magnesium zinc oxide (MgZnO₂) [No. 166] was studied in SevenNet-0 (machine-learned potential), where its atomic volume equals 9.9 Å³/atom. Ti₄CN₃ [No. 12] (ε_biax = -1.2% in the (001) plane) was studied in PET-OMat-S (machine-learned potential), where its atomic volume equals 9.6 Å³/atom. Within PBEsol, SnCO₄ [No. 5] (at p = 7.5 GPa) is found to have an atomic volume of 9.9 Å³/atom. NbW₃S₇Se [No. 156] (-0.8% uniaxial deformation along [112̄0]) was studied in GFN1-xTB (tight binding), where its atomic volume equals 17.0 Å³/atom. Hf₃V₂S₂Se₈ [No. 156] was studied in PBE+D3(BJ), where its atomic volume equals 21.6 Å³/atom. Cd₃TeS₂ [No. 36] (+1.2% uniaxial deformation along [100]) was studied in r2SCAN, where its atomic volume equals 28.5 Å³/atom. copper metavanadate [No. 12] was studied in BLYP, where its atomic volume equals 13.4 Å³/atom. tin lead sulfide (Sn₃PbS₄) [No. 221] was studied in PET-OMAD-S (machine-learned potential), where its atomic volume equals 24.1 Å³/atom. Within GFN1-xTB (tight binding), hafnium titanium vanadium nitride (HfTi₃VN₅) [No. 8] (ε_biax = +2% in the (100) plane) is found to have an atomic volume of 9.1 Å³/atom. Within r2SCAN, NaY2FeO6 [R-3] is found to have an atomic volume of 11.6 Å³/atom. L12 Ag3In [Pm-3m] was studied in LDA, where its atomic volume equals 17.1 Å³/atom. As measured, it has a volume of 17.79 Å³/atom (diffraction). Within PBE, Heusler MnRh₂Sn is found to have an atomic volume of 15.6 Å³/atom. In the lab, MnRh2Sn (Fm-3m) shows a volume of 15.27 Å³/atom (diffraction). Within LDA, InB₃Sb₄ [No. 160] is found to have an atomic volume of 20.9 Å³/atom. Within SevenNet-l3i5 (machine-learned potential), Sc2LuAlO6 [R3] is found to have an atomic volume of 11.4 Å³/atom. Within r2SCAN, LiAg₂Al intermetallic [No. 225] is found to have an atomic volume of 15.6 Å³/atom. Experiment gives it a volume of 15.74 Å³/atom (diffraction). Within PBE, B20 ruthenium monosilicide is found to have an atomic volume of 13.3 Å³/atom. Within r2SCAN+D3(BJ), SrAu₅ intermetallic [No. 191] is found to have an atomic volume of 21.0 Å³/atom. As measured, it has a volume of 21.10 Å³/atom (diffraction). 4H-zinc sulphide [No. 186] (ε_biax = +0.8% in the (0001) plane) was studied in PBEsol, where its atomic volume equals 19.4 Å³/atom. As measured, unstrained ZnS (4-layer polytype, P63mc) has a volume of 19.81 Å³/atom (diffraction). tetragonal cesium superoxide (at p = 6 GPa) was studied in MACE-MPA-0 (machine-learned potential), where its atomic volume equals 20.1 Å³/atom. Measurements on CsO2 (I4/mmm) at ambient pressure find a volume of 24.55 Å³/atom (diffraction). lanthanum niobate [No. 31] was studied in PBE, where its atomic volume equals 16.1 Å³/atom. As measured, LaNbO4 (C2/c) has a volume of 13.95 Å³/atom (diffraction). Within PBE+D3, Sb [Im-3m] is found to have an atomic volume of 27.1 Å³/atom. In the lab, Sb (R-3m) shows a volume of 30.21 Å³/atom (299 K, diffraction). Within PBE, Li2TaAsO6 [R3] (+2.4% biaxial strain in the (0001) plane) is found to have an atomic volume of 10.1 Å³/atom. GeSiO₃ [No. 38] was studied in PET-OMat-S (machine-learned potential), where its atomic volume equals 12.0 Å³/atom. Ni5Au2 [C2/m] (-1% biaxial strain in the (001) plane) was studied in PBE, where its atomic volume equals 12.8 Å³/atom.